Computed values

1. Mg₂CdBN₃ in P6₃/mmc: AM05 computed band gap Eg 0.00 eV
2. Ca₂SnO₄ (calcium orthostannate) in Pbam, -1.5% biaxial strain in the (010) plane: HSE06 hybrid DFT longest O–X distance (X = first-shell neighbor) 2.514 angstrom, strain along the (010) plane normal 1.539 %
3. wakefieldite (yttrium orthovanadate), +1% biaxial strain in the (100) plane: r2SCAN meta-GGA computed minimum direct band gap 3.268 eV [expt.: unstrained YVO4 (I41/amd): band gap = 3.5 eV]
4. Sb₄MnSe₈ in R3̄m, +2.4% biaxial strain in the (0001) plane: HSE06 hybrid DFT computed band gap Eg 0.00 eV
5. TaW₂B₄ in Immm, +2.25% shear strain between [100] and [010]: r2SCAN meta-GGA (remark: doubtful: the differences between the cells may be largely numerical noise or rounding) optical reflectivity at a wavelength of 589 nm 68.35 %, RI at 589 nm 2.764, k at 589 nm 4.557, RI at 193 nm 2.181, k at 193 nm 2.267
6. CdZn7O8 in P3m1, -2% biaxial strain in the (11-20) plane: r2SCAN meta-GGA average volume per atom 12.2 A^3/atom
7. beta-tungsten carbide: BLYP average volume per atom 11.0 A^3/atom [expt.: WC (P-6m2): volume = 10.38 Å³/atom (300 K, diffraction)]
8. Zn₄P in Pm3̄m: PET-OMAD-S (machine-learned potential) lowest zone-center optical phonon frequency (negative if imaginary) -98.97 cm⁻¹
9. SrPb₅Te₆ in C2/m, -3% biaxial strain in the (001) plane: GGA-PBEsol effective mass of electrons 0.13 mₑ
10. Cs₂HfF₄I₂ in I4/mmm: GGA-PBEsol lowest zone-center optical phonon frequency (negative if imaginary) -29.39 cm⁻¹
11. InCu5 in P-3m1: r2SCAN meta-GGA ΔEf 0.22 eV/atom
12. Ta3N5 in Cmcm, +3% uniaxial strain along [100]: HSE06@PBE computed minimum direct band gap 2.548 eV
13. La3Zn4Si2 in P-62m: HSEsol+SOC computed band gap Eg 0.00 eV
14. V₂WMn₂ in R3̄m: GGA-PBEsol average volume per atom 12.4 A^3/atom
15. HgInSb in C2/m: GGA-PBEsol density 9.375 g/cc, mean distance to the closest neighbouring atom 2.996 angstrom, lattice constant a 6.506 angstrom, lattice constant b 5.981 angstrom, lattice parameter c 8.143 angstrom, angle between the a and c axes of the conventional cell 102.2 °
16. BaMnAlIn₂ in P4/mmm: HSE06 hybrid DFT (remark: doubtful: it includes the strain energy of another functional's geometry) ΔEf 0.21 eV/atom
17. Sr2ScInTe4 in P2/m: r2SCAN meta-GGA density 5.180 g/cc, mean distance to the closest neighbouring atom 3.120 angstrom, lattice constant a 7.725 angstrom, lattice constant b 4.557 angstrom, lattice parameter c 8.128 angstrom, angle between the a and c axes of the conventional cell 108.7 °
18. rock-salt indium monotelluride, +2.4% uniaxial strain along [111]: PET-OMAD-S (machine-learned potential) average volume per atom 29.2 A^3/atom [expt.: unstrained InTe (Fm-3m): volume = 29.22 Å³/atom (diffraction)]
19. H₂V₂O₅ in C2/m, -2.4% biaxial strain in the (001) plane: GGA-PBEsol near-Fermi-level density of states (DOS, window half-width ≈ 0.2 eV) 0.321 states/eV per atom, electron spin polarization in an energy window around EF 66.00 %, largest local spin magnetic moment μ_spin 0.898 Bohr magnetons, elastic strain energy 10.26 meV per atom, average of the two in-plane principal stresses (tension taken as positive) -6.839 GPa
20. Ag₂CuSiSTe₃ in Cm: HSE06 hybrid DFT computed band gap Eg 0.00 eV
21. AgAlSiS₄ in C2: HSE06 hybrid DFT computed minimum direct band gap 3.266 eV
22. Re₃Se₂Te₄ in P6̄m2: rVV10 average volume per atom 25.8 A^3/atom
23. triple perovskite barium cobalt tantalate: GGA-PBEsol average volume per atom 13.3 A^3/atom
24. Rb2HgSnSe4 in I-42m: GGA-PBEsol effective mass of electrons 0.22 mₑ
25. Rb₂K₂CdP₂ in R3̄m: BEEF-vdW lowest zone-center optical phonon frequency (negative if imaginary) 43.36 cm⁻¹
26. Ga₃Ge₂ in R3̄m: GGA-PBEsol density 6.214 g/cc, mean distance to the closest neighbouring atom 2.647 angstrom, lattice constant a 3.698 angstrom, lattice parameter c 24.00 angstrom, ⟨d⟩ from the Ge site to its 6 NNs 2.634 angstrom
27. LuBiO₄ in I4₁/amd: PET-MAD-S 1.6+D3(BJ) (machine-learned potential) lowest zone-center optical phonon frequency (negative if imaginary) -62.12 cm⁻¹
28. Ga2Al2BAs5 in R3m, -2.4% uniaxial strain along [0001]: GGA-PBEsol computed band gap Eg 0.15 eV
29. MgSc₂Te₄ in Ama2: DFT-LDA (remark: doubtful: it includes the strain energy of another functional's geometry) ΔEf -0.83 eV/atom
30. BTe₃O₃F₁₅ in P6₃/m, +3% biaxial strain in the (0001) plane: TPSSh computed minimum direct band gap 5.794 eV
31. Sc₅RhPd₄ in P4/mmm, +2% biaxial strain in the (100) plane, other dimensions held: r2SCAN meta-GGA near-Fermi-level density of states (DOS, window half-width ≈ 0.2 eV) 0.590 states/eV per atom, average of the two in-plane principal stresses (tension taken as positive) 5.178 GPa
32. ZrPt2Ni in I4/mmm: BEEF-vdW ΔEf -0.82 eV/atom